Calculated properties

[DFT-PBE] B10Gd3Nb2 (space group P6/mmm): ΔEf = -0.67 eV/atom
[DFT-PBE] AuInLa (space group P-62m): ΔEf = -0.77 eV/atom
[r2SCAN+rVV10] Cl11K7Rb2 (space group P-1): ΔEf = -2.06 eV/atom
[DFT-r2SCAN] K3O12W4 (space group P4/mmm): ΔEf = -2.34 eV/atom
[rev-vdW-DF2] ClLuO (space group R-3m): ΔEf = -3.23 eV/atom [lab value: formation enthalpy -976.9 kJ/mol (powder, average of published experimental values)]
[HSEsol] BaGe2S5 (space group P31m): ΔEf = -0.92 eV/atom
[DFT-PBEsol] TlAuTe (space group P213): ΔEf = -0.10 eV/atom
[DFT-r2SCAN] MgSnY (space group P63/mmc): ΔEf = -0.57 eV/atom
[r2SCAN+rVV10] BaAgF6 (space group P-1): ΔEf = -2.30 eV/atom
[r2SCAN+D3] MgF2·5H2O (space group P-1): ΔEf = -1.50 eV/atom
[DFT-PBE] Ag5Cl2PS4 (space group Amm2): ΔEf = -0.29 eV/atom
[r2SCAN+rVV10] BeCs2Mn2Te4 (space group P42/nnm): ΔEf = -0.86 eV/atom
[r2SCAN+rVV10] CaTiFe4P4 (space group P4/mmm): ΔEf = -0.69 eV/atom
[r2SCAN0] BeCO3 (space group Aem2): ΔEf = -2.09 eV/atom [lab value: BeCO3 (phase not stated): formation enthalpy -1025.1 kJ/mol (298.15 K)]
[r2SCAN+U] AgNiF4 (space group I-4m2): ΔEf = -1.70 eV/atom
[DFT-r2SCAN] BO4P (space group F-43m): ΔEf = -2.34 eV/atom
[r2SCAN+U] Mn5ZrSi8O24 (space group P4/nbm): ΔEf = -2.85 eV/atom
[DFT-r2SCAN] BaHgSn (space group P63/mmc): ΔEf = -0.70 eV/atom
[DFT-r2SCAN] Cu2NPS2 (space group Cmc21): ΔEf = -0.20 eV/atom
[DFT-r2SCAN] LiMnO5P (space group C2/c): ΔEf = -2.27 eV/atom
[DFT-PBE] GaOs (space group Pm-3m): ΔEf = 0.12 eV/atom
[DFT-r2SCAN] TiNiAs (space group P63mc): ΔEf = -0.72 eV/atom
[DFT-r2SCAN] YAcPtS3 (space group Cmcm): ΔEf = -1.95 eV/atom
[r2SCAN+rVV10] IrNaS2 (space group R-3m): ΔEf = -0.86 eV/atom